Calculated properties

r2SCAN predicts that the NaCl-type protactinium mononitride(3 1 1) surface has a surface energy of 2.15 J m⁻².
AFQMC on cohesion (against r²SCAN) gives tetragonal ordered In0.75Al0.25N [I-42m, No. 121] an auxiliary-field quantum Monte Carlo correction to the cohesive energy of 0.11 eV/atom.
r²SCAN+U gives monoclinic Y2V3O9 [P2_1, No. 4] a gravimetric capacity when filled with Li of 28 mAh/g.
r2SCAN predicts that the orthorhombic Fe2CoAl2B2(1 0 1) surface [Cmmm, No. 65] has a surface energy of 2.11 J m⁻².
r2SCAN predicts that Sc2Pd [Fd-3m] has a total magnetic moment per atom of 0.00 μB/atom.
r²SCAN+U+rVV10 gives orthorhombic ScVO3 [Ibca, No. 73] a cell volume per atom of 11.1 Å³/atom.
r2SCAN predicts that orthorhombic NbMoC [Fdd2, No. 43] has a cell volume per atom of 13.1 Å³/atom.
r²SCANh gives AgFeF5 [C2/c] a total magnetic moment per atom of 0.00 μB/atom.
r2SCAN predicts that the (30-1) surface of Cd2Si2AsP3 [C2] has a surface energy of 0.77 J m⁻².
r²SCAN+rVV10 predicts that orthorhombic (SOF3)(PF6) [Pnma, No. 62] has an enthalpy of formation of -2.27 eV/atom.
r2SCAN predicts that GdZnGa [P63/mmc] has a shear modulus of elasticity of 54.5 GPa and an E of 132 GPa.
HSE06 predicts that cubic In2V2O7 [Fd-3m, No. 227] has a cell volume per atom of 10.7 Å³/atom.
r²SCAN+rVV10 gives cubic actinium oxyfluoride (AcOF) [F-43m, No. 216] a cell volume per atom of 17.4 Å³/atom.
r²SCAN+rVV10 gives the (001) surface of SbAs3Te6 [P21/m] a surface energy of 0.21 J m⁻².
r²SCAN+DMFT at 600 K with a fixed double counting predicts that monoclinic Bi5Ru2O12 [C2/m, No. 12] (double counting: fixed, bands: r2scan, kelvin: 600) has a minimum of the magnetic-ion character at the VBM and at the CBM (DMFT, 0 if gapless or if the gap is set by a wide band) of 0.00 %.
the RPA on the spins' coupling (on r²SCAN+U's orbitals) gives monoclinic RbYMnWO6 [P2_1, No. 4] (remark: too small to rank the orders) an E_AFM − E_FM (RPA) of -4 meV per magnetic atom.
r2SCAN predicts that CrZr3S6 [R-3] has a maximum on-site magnetic moment of 3.39 μB, a spontaneous magnetization of 0.00 T, a magnitude of the spin polarization at the Fermi level of 0.00 % and an energy of the lowest non-ferromagnetic order relative to the ferromagnetic state of -63 meV per magnetic atom.
r2SCAN predicts that stannite-type CZGeS has a total magnetic moment per atom of 0.00 μB/atom.
r2SCAN gives monoclinic Ni5O4(AsO4)2 [C2/m, No. 12] a total magnetic moment per atom of 0.00 μB/atom.
r²SCAN+rVV10 predicts that B1 magnesium telluride has an enthalpy of formation of -0.99 eV/atom. In the lab, MgTe (P63mc) shows a formation enthalpy of -208 kJ/mol (powder, tabulated experimental enthalpy).
r2SCAN predicts that SmNbO4 [C2/c] has a density ρ of 6.57 g/cm³ and a formation energy with respect to competing phases of -125 meV per atom.
diffusion Monte Carlo on cohesion (with LDA's fixed nodes) predicts that orthorhombic SiNCl [Pca2_1, No. 29] has a DMC atomization energy per atom of 5.01 eV/atom.
r²SCAN+U gives monoclinic LiNi3AlO5 [Cm, No. 8] an enthalpy of formation of -1.92 eV/atom.
r2SCAN predicts that TaFeB3 [Cmcm] has an enthalpy of formation of -0.53 eV/atom.